In the lab, Pt1 Ti1 (Pm-3m) shows a volume of 16.26 Å³/atom (diffraction). According to r2SCAN meta-GGA, Pt1 Ti1 (P-3m1, No. 164) has a V/N of 15.7 Å³ per atom. According to r2SCAN meta-GGA, sulvanite-type Cu3VTe4 (P-43m) has an electronic dielectric permittivity εel (r2SCAN meta-GGA) of 10.06.